Computed values

compound; space group; case; functional; remark; result; experimental value
Mg3Zn2O5; R-3m; -; LDA; doubtful: it includes the strain energy of another functional's geometry; formation energy -2.3 eV atom⁻¹; -
VWGe2Si2; Amm2; -; PET-OMat-S (machine-learned potential); -; average volume per atom 14 Å3/atom; -
Al4NPAs2; P-42m; -; GFN1-xTB (tight binding); -; elastic tensor component C44 32.22 GPa; -
MnFe2Ni; Pmmm; -; r2SCAN; doubtful: it includes the strain energy of another functional's geometry; formation energy 0.1 eV atom⁻¹; -
Al2SeS; P-6m2; +4.5% (0001) biaxial strain, out-of-plane dimension fixed; LDA; doubtful; electron effective mass m* 0.66 mₑ; -
ScNbO4; P-4m2; on the lattice of AlNbO4; PBE; doubtful; electron effective mass m* 0.65 mₑ; -
fergusonite LaNbO4; C2/c; -; PBEsol; -; "shortest Nb–neighbor distance in the first coordination shell 1.855 angstrom; maximum first-shell Nb–neighbour separation r_max 1.927 angstrom"; -
TiMoN2; P-6m2; -; PET-OMat-S (machine-learned potential); -; average volume per atom 10 Å3/atom; -
Sb3InSe2Te4; -; two-dimensional structure; PBE; doubtful; ionization energy 4.9 eV; -
Ag5CrO4; Pmn2_1; -; PBE+U; -; formation energy -0.7 eV atom⁻¹; -
HfV2TiSi4; R3m; -; PBEsol; -; formation energy -0.4 eV atom⁻¹; -
ZnMn2Se4; Fd-3m; +1.5% axial strain in the [001] direction; SevenNet-l3i5 (machine-learned potential); -; "E_strain 0.374 meV per atom; tension-positive uniaxial stress 0.364 GPa"; -
TaNbCN; R3m; -; PBEsol; -; average volume per atom 11 Å3/atom; -
BaAu5; P6/mmm; +4.5% axial strain in the [1-100] direction; PBEsol+SOC; doubtful: the k-mesh, or the interpolation on it, may be too coarse; average DOS within approximately ±0.2 eV of the Fermi level 0.426 states/eV per atom; -
LaYIn2O6; P3m1; -; LDA; -; calculated direct band gap 1.607 eV; -
CoPtNi2; Cmmm; -; WC; -; "average DOS within approximately ±0.2 eV of the Fermi level 1.360 states/eV per atom; average Fermi velocity 2.532 10⁵ m/s; spin polarization around the Fermi energy -70.22 %; maximum site-projected spin moment 1.845 μB"; -
hcp Cd; P63/mmc; +0.75% uniaxial strain along [11-20]; PBE; without LO-TO splitting; highest optical phonon frequency at Γ 122 cm⁻¹; -
InVNAs; P3m1; -; HSE06; -; maximum site-projected spin moment 1.538 μB; -
YGa3; Pm-3m; -; r2SCAN; -; average volume per atom 19 Å3/atom; -
LiEuIr; Pnma; -; PBE+U; -; "unit cell dimension a 7.220 angstrom; unit cell dimension b 4.172 angstrom; c-axis length 8.190 angstrom"; -
Ga5AlP6; Cm; +0.75% shear deformation between [001] and [010]; PBEsol; -; "harmonic average of the effective mass of holes over crystal directions 0.220 mₑ; E_strain 0.231 meV per atom; shear stress 0.435 GPa"; -
scandium oxide; R-3c; -; GW (G0W0 from PBEsol); -; calculated band-gap energy 6.4 eV; Sc2O3 (Ia-3): band gap 6.3 eV
Al2Cu; I4/mmm; at p = 9 GPa; PBE; -; average DOS within approximately ±0.2 eV of the Fermi level 0.361 states/eV per atom; -
GeSc2Se2Te2; I-4m2; under biaxial strain of +0.75% in the (001) plane; PBEsol; doubtful: the gap is so narrow that the bands may be crossed or inverted; calculated band-gap energy 0.1 eV; -
jadeite (NaAlSi2O6); C2/c; under biaxial strain of -1.5% in the (001) plane; r2SCAN; -; average volume per atom 10 Å3/atom; unstrained NaAlSi2O6 (C2/c): volume 10.06 Å³/atom (diffraction)
CdHg2Te3; Cm; -; Stillinger-Weber (force field); without LO-TO splitting; highest optical phonon frequency at Γ 193 cm⁻¹; -
GaAl4P5; Imm2; +0.5% axial strain in the [010] direction; r2SCAN; -; harmonic average of the effective mass of holes over crystal directions 0.336 mₑ; -
CdHgZn3Te5; Cm; +2% axial strain in the [001] direction; PBEsol; -; "harmonic average of the effective mass of holes over crystal directions 0.115 mₑ; E_strain 1.260 meV per atom; tension-positive uniaxial stress 0.704 GPa"; -
SnReSe4; P2/m; -; LDA; -; "average DOS within approximately ±0.2 eV of the Fermi level 0.778 states/eV per atom; spin polarization around the Fermi energy 11.32 %; maximum site-projected spin moment 0.335 μB"; -
ZrAg5Sn2; Pmm2; under biaxial strain of -2% in the (100) plane; PET-OMAD-S (machine-learned potential); doubtful: it relaxed to a cell whose proportions differ from the given one's by over 8%; average volume per atom 18 Å3/atom; -
LiAsI4; C2/m; -; LDA; -; electron effective mass m* 0.33 mₑ; -
Mo12Pt2AgAl; P2/m; under biaxial strain of -1% in the (010) plane; PBE; -; "average DOS within approximately ±0.4 eV of the Fermi level 0.821 states/eV per atom; E_strain 5.196 meV per atom; average in-plane stress (tensile positive) -5.228 GPa"; -